First-principles data

Task: estimate the GW (G₀W₀@HSE06) result for Ba₂SrPbSe₄ (space group #10) (+2.25% biaxial strain in the (001) plane).
Answer: calculated band gap E_g 3.2 eV

Q: What does HSE06 hybrid DFT give for HfPtSi (space group #216)?
A: The calculated E_g^dir is 2.727 eV.

Q: What does MACE-MPA-0+D3(BJ) (machine-learned potential) give for Mg2Si2P2SbAs (space group P1)?
A: The bulk modulus is 74 GPa.

Q: What does GAM give for HgBe₇S₅Se₃ (space group #156)?
A: The electron band mass is 0.90 mₑ.

Q: What does r2SCAN meta-GGA give for AlB2-type ZrB₂ (-0.8% uniaxial strain along [1-100])?
A: The frequency of the lowest Γ-point optical mode (negative values denote imaginary frequencies) is 452.3 cm^-1.

In experiments on unstrained GeO2 (rutile, P42/mnm), the band gap is 4.68 eV.
Task: estimate the r2SCAN meta-GGA result for argutite (GeO₂) (+2% biaxial strain in the (110) plane, other dimensions held).
Answer: calculated band gap E_g 1.8 eV

Q: What does PET-OMat-S (machine-learned potential) give for ordered Ba₀.₅Ca₀.₅Mo₂O₄ (space group #38) (+1.2% uniaxial strain along [001]) (remark: doubtful: it relaxed to a cell whose proportions differ from the given one's by over 8%)?
A: The strain energy is 0.910 meV per atom and the applied uniaxial stress (σ > 0 for tension) is 1.822 GPa.

Q: What does r2SCAN meta-GGA give for ilmenite-type ZnSnO₃ (-3% biaxial strain in the (0001) plane) (remark: without LO-TO splitting)?
A: The maximum zone-center phonon frequency (no LO-TO splitting) is 668 cm^-1.

Q: What does PET-OMAD-S (machine-learned potential) give for TaWN (space group #129)?
A: The frequency of the lowest Γ-point optical mode (negative values denote imaginary frequencies) is 107.5 cm^-1.

Task: estimate the DFT (PBEsol) result for BaTa2O6 (space group P-31m) (+1.5% biaxial strain in the (11-20) plane).
Answer: atomic volume 16 Å^3/atom

Q: What does revTPSS give for TiAg₂Zn (space group #139)?
A: The average DOS within approximately ±0.2 eV of the Fermi level is 0.494 states/eV per atom and the mean Fermi velocity ⟨v_F⟩ is 4.141 10⁵ m/s.

Q: What does SevenNet-0 (machine-learned potential) give for WInO₄ (space group #14) (-3.6% uniaxial strain along [100], other dimensions held) (remark: without LO-TO splitting)?
A: The maximum zone-center phonon frequency (no LO-TO splitting) is 682 cm^-1.

Q: What does PET-OMat-S (machine-learned potential) give for Zr₂CSb (space group #166) (remark: without LO-TO splitting)?
A: The maximum zone-center phonon frequency (no LO-TO splitting) is 541 cm^-1.

Q: What does SCAN+rVV10 give for MgPb₄Se₅ (space group #160)?
A: The hole effective mass (harmonic mean over directions) is 0.704 mₑ.

Q: What does EAM (force field) give for MgPd₅ (space group #65) (+2.4% biaxial strain in the (001) plane)?
A: The frequency of the lowest Γ-point optical mode (negative values denote imaginary frequencies) is 82.82 cm^-1.

Q: What does PET-OMat-S (machine-learned potential) give for HfNbTi₂C₄ (space group #10)?
A: The frequency of the lowest Γ-point optical mode (negative values denote imaginary frequencies) is 156.7 cm^-1.

Task: estimate the DFT (PBEsol) result for Na₂ZnSnSe₃S (space group #8) (remark: doubtful).
Answer: static dielectric constant ε_0 8

Q: What does DFT (PBEsol) give for ordered Zn₀.₇₅Cd₀.₂₅Sb₂ (space group #1)?
A: The atomic volume is 32 Å^3/atom.

Q: What does r2SCAN meta-GGA give for BaZnIn₃ (space group #119)?
A: The average DOS within approximately ±0.2 eV of the Fermi level is 0.358 states/eV per atom, the C11 is 64.84 GPa, the C12 is 22.68 GPa, the C13 is 35.09 GPa, the C33 is 70.00 GPa and the C44 is -1.02 GPa.

Q: What does r2SCAN meta-GGA give for MgTiN₂ (space group #166)?
A: The calculated band gap E_g is 0.7 eV.

Measurements on MgV2O4 (Fd-3m) find an ordered moment of 0.47 μB (for V, the component along c, at a low temperature, by neutron diffraction, on a single crystal).
Q: What does r2SCAN+rVV10 give for cubic spinel MgV₂O₄ (-1.6% uniaxial strain along [001]) (remark: not the ground state)?
A: The average DOS within approximately ±0.4 eV of the Fermi level is 0.485 states/eV per atom, the spin polarization near the Fermi level is 99.53 %, the max. atomic spin moment m_s is 1.641 Bohr magnetons, the strain energy is 0.098 meV per atom and the applied uniaxial stress (σ > 0 for tension) is 0.154 GPa.

Q: What does r2SCAN meta-GGA give for RbLaSnBr₆ (space group #149) (+1% biaxial strain in the (11-20) plane)?
A: The a is 7.778 Å, the lattice parameter c is 7.327 Å, the ρ_calc is 3.596 g/cc, the mean nearest-neighbour distance is 3.016 Å, the minimum distance from Sn to its nearest neighbors is 2.975 Å and the distance from tin to the furthest atom in its first coordination sphere is 3.000 Å.

Q: What does r2SCAN meta-GGA give for BaPtTe (space group #194)?
A: The a is 4.664 Å, the lattice parameter c is 9.295 Å, the ρ_calc is 8.724 g/cc and the mean nearest-neighbour distance is 2.981 Å.

Q: What does r2SCAN meta-GGA give for La₂Pt₂Mg (space group #71) (remark: without LO-TO splitting)?
A: The maximum zone-center phonon frequency (no LO-TO splitting) is 259 cm^-1.